L12 TiPd3
functional: r2SCAN+rVV10
atomic volume: 15 Å³/atom
experiment: volume 13.94 Å³/atom (diffraction)

monoclinic Ge1 Hf2 N8 Si2 Zr1 (C2, no. 5), uniaxial [010] strain of +1%
functional: PET-OMAD-S (machine-learned potential)
strain-induced change in total energy: 0.568 meV/atom
uniaxial tensile stress (negative in compression): 1.591 GPa

Ag2Li2OI2 (I4/mmm)
functional: SevenNet-0 (machine-learned potential)
E_f: -0.8 eV atom⁻¹

cubic perovskite calcium hafnate (Pm-3m, no. 221), under an applied pressure of 2 GPa
functional: GW (G0W0@LDA)
calculated VBM–CBM gap: 5.3 eV

HfTa2Si6 (C222)
functional: rSCAN
remark: doubtful: it includes the strain energy of another functional's geometry
E_f: -0.5 eV atom⁻¹

CrN (I4/mmm), +2.4% biaxial strain in the (100) plane, other dimensions held
functional: MACE-MPA-0 (machine-learned potential)
strain-induced change in total energy: 7.561 meV/atom
avg. in-plane stress (+ = tension): 5.304 GPa

orthorhombic C1 N2 Ta3 (Amm2, no. 38), uniaxial [100] strain of +2.4%
functional: PBEsol
atomic volume: 12 Å³/atom

trigonal Cl3 Cu1 Li2 (P-3m1, no. 164), under an applied pressure of 6 GPa
functional: PBEsol
calculated VBM–CBM gap: 2.9 eV

tetragonal As1 In2 P1 (P-4m2, no. 115)
functional: PET-OMat-S (machine-learned potential)
single-crystal elastic constant C44: 37.64 GPa
Poisson's ratio from the Hill-averaged bulk and shear moduli: 0.270
estimated Vickers hardness (empirical correlation): 4.317 GPa
longitudinal sound speed in the polycrystalline material: 4.274 km/s
vt (polycrystal): 2.398 km/s
Debye temperature (elastic): 261.6 K

monoclinic O6 Pb2 Sn1 Ti1 (P2_1/c, no. 14)
functional: PBEsol
directionally averaged hole effective mass (harmonic mean): 0.725 m_0

orthorhombic Ga1 In1 P1 Sb1 (Pmm2, no. 25), +2% isotropic strain within the (001) plane
functional: LDA
remark: without LO-TO splitting
ω_max(Γ): 303 cm^-1

hexagonal-diamond germanium (P6_3/mmc, no. 194), under an applied pressure of 4.5 GPa
functional: GFN1-xTB (tight binding)
wavenumber of the lowest-lying optical phonon at the Brillouin zone centre (negative if imaginary): 40.96 cm^-1

zinc-blende tin monosulfide
functional: LDA
relative energy vs. the Pnma polymorph: 410.0 meV/atom

tetragonal Al1 Ga1 In2 N4 (I-42m, no. 121)
functional: GFN1-xTB (tight binding)
atomic volume: 15 Å³/atom

monoclinic Mo7 Ti1 (C2/m, no. 12), uniaxial [001] strain of -2%
functional: EAM (force field)
strain-induced change in total energy: 5.844 meV/atom
uniaxial tensile stress (negative in compression): -6.112 GPa

tetragonal Hf1 O5 W1 (I4mm, no. 107)
functional: vdW-DF
atomic volume: 20 Å³/atom

tetragonal Mg4 S3 Sn1 Te2 (I4mm, no. 107)
functional: LDA
atomic volume: 22 Å³/atom

ZrPbSi2O8 (Pmmm), at 7.5 GPa
functional: PBE
atomic volume: 11 Å³/atom

B1 sodium iodide
functional: PBEsol
calculated minimum direct energy gap: 3.597 eV
experiment: band gap 5.9 eV (rock salt, mostly low-temperature values)

tetragonal calcium titanate (P4mm, no. 99)
functional: PBE
wavenumber of the lowest-lying optical phonon at the Brillouin zone centre (negative if imaginary): 139.2 cm^-1
average high-frequency dielectric constant: 4.807
directionally averaged long-wavelength refractive index: 2.192
birefringence Δn (ne − no): -0.162
experiment: CaTiO3 (Pnma): electronic permittivity 6 (square of refractive index); CaTiO3 (perovskite, Pnma): refractive index 2.34 (mean index), size of the birefringence 0.017 (at 589 nm)

monoclinic Ge5 P6 Si1 (Cm, no. 8)
functional: PBE+D3(BJ)
remark: doubtful: the gap is so narrow that the bands may be inverted
average electron effective mass: 0.28 m_0

antimony triselenide, 2D slab
functional: PBEsol
directionally averaged hole effective mass (harmonic mean): 0.838 m_0

rutile TiO2 (P42/mnm), -1.5% uniaxial strain along [001]
functional: PBEsol
average Poisson strain: 0.509 %

Sr2ZrSnO6 (I4/m), +1.5% biaxial strain in the (001) plane
functional: r2SCAN
atomic volume: 14 Å³/atom

orthorhombic Al1 In2 N3 (Cmc2_1, no. 36), ε_biax = -2.4% in the (100) plane, all other strains zero
functional: HSE06
calculated minimum direct energy gap: 2.167 eV

rhombohedral Co1 Ni1 Sb2 Si2 (R3m, no. 160), using the CoNiSi2As2 cell parameters
functional: PBE
mean density of states in a window of roughly ±0.2 eV centred on EF: 0.415 states/eV per atom

monoclinic N2 O1 Si1 Zr1 (Cc, no. 9), using the GeSiN2O cell parameters
functional: MACE-MPA-0 (machine-learned potential)
wavenumber of the lowest-lying optical phonon at the Brillouin zone centre (negative if imaginary): 134.3 cm^-1

trigonal Hf4 S2 Se8 Zr1 (P-3m1, no. 164), under an applied pressure of 6 GPa
functional: PBE+D3(BJ)
lattice constant a: 3.587 angstrom
unit-cell parameter c: 28.34 angstrom
mass per unit volume: 7.895 g/cm^3
nearest-neighbor distance averaged over all atoms: 2.598 angstrom

orthorhombic O4 Ti1 V1 (Imm2, no. 44)
functional: PBE
mean density of states in a window of roughly ±0.2 eV centred on EF: 0.442 states/eV per atom
DOS spin polarization near EF: 94.17 %
largest single-site spin moment (m_max): 0.775 μB
relative energy vs. the I-4m2 polymorph: -1.07 meV/atom

tetragonal N11 Na3 V6 (P4bm, no. 100), +3.6% isotropic strain within the (100) plane
functional: r2SCAN
unit-cell parameter c: 5.280 angstrom
mass per unit volume: 3.036 g/cm^3
nearest-neighbor distance averaged over all atoms: 1.903 angstrom
minimum distance from N to its nearest neighbors: 1.754 angstrom
distance from N to its farthest first-shell neighbor: 1.888 angstrom
out-of-plane strain ε⊥ for the (100) orientation: -3.039 %

rhombohedral Se1 Sn2 Te1 (R-3m, no. 166), using the Ge2SeTe cell parameters
functional: PBE
nearest-neighbor distance averaged over all atoms: 2.886 angstrom
average Sn-site bond length (6 nearest neighbors): 2.921 angstrom

rhombohedral Cu1 Ni5 Se6 (R-3, no. 148)
functional: PBE
mass per unit volume: 7.282 g/cm^3
nearest-neighbor distance averaged over all atoms: 2.496 angstrom
lattice constant a: 6.473 angstrom
unit-cell parameter c: 15.66 angstrom
average Ni-site bond length (8 nearest neighbors): 2.537 angstrom